Formula & Space group & lab value & Method & Result \\
\hline
ordered In0.5Ga1.5O3 & R3 & In0.5Ga1.5O3 (alloy, monoclinic beta-Ga2O3 type (dominant), C2/m): band gap = 4.55 eV (film) & HSE06 & calculated direct band gap 4.04 eV; calculated Eg (with SOC) 3.90 eV \\
NaTaSe2 & P63/mmc & - & r2SCAN+rVV10 & calculated direct band gap 1.46 eV \\
Na2LiBe2F7 & P-421m & - & HSE06 & calculated direct band gap 9.73 eV \\
MgSn3Se4S2Cl2 & P-3m1 & - & HSE06 & calculated direct band gap 1.77 eV \\
TeS2O8 & P-1 & - & HSE06 & calculated direct band gap 5.59 eV; calculated Eg (with SOC) 5.28 eV \\
CuTiO3 & Cc & - & r2SCAN+U & calculated direct band gap 1.91 eV \\
BaSr3Pd2O6 & Pmm2 & - & HSE06 & calculated direct band gap 2.26 eV \\
Cd2HfNbO6 & R-3 & - & HSE06 & calculated direct band gap 3.51 eV; calculated density 6.24 g/cc \\
Bi2WO6 & P2/c & Bi2WO6 (Pca21): density = 9.5 g/cm³ & HSE06 & calculated direct band gap 3.90 eV; calculated Eg (with SOC) 3.52 eV; calculated density 8.88 g/cc; ΔE vs. competing phases 53 meV atom⁻¹ \\
ordered Na0.5Li0.5Sb & P21/c & - & HSE06 & calculated direct band gap 0.90 eV \\
RbGeSbO5 & Pna21 & - & HSE06 & calculated direct band gap 4.31 eV \\
ordered FeSe1.5S0.5 & Pm & - & HSE06 & calculated direct band gap 1.99 eV \\
Tl2AgGa3Al4S12 & P1 & - & HSE06 & calculated direct band gap 2.93 eV \\
GeS & P21/m & GeS (Pnma): smallest direct gap = 1.6 eV (single crystal, room-temperature absorption); GeS (orthorhombic, Pnma): band gap = 1.8 eV & HSE06 & calculated direct band gap 0.83 eV; calculated Eg (with SOC) 0.63 eV \\
Gd3Al5O12 & Ia-3d & optical gap = 5.87 eV (garnet, UV/vis absorption) & HSE06 & calculated direct band gap 5.99 eV \\
Ca2Hf2TiSn3O14 & Cc & - & HSE06 & calculated direct band gap 4.79 eV \\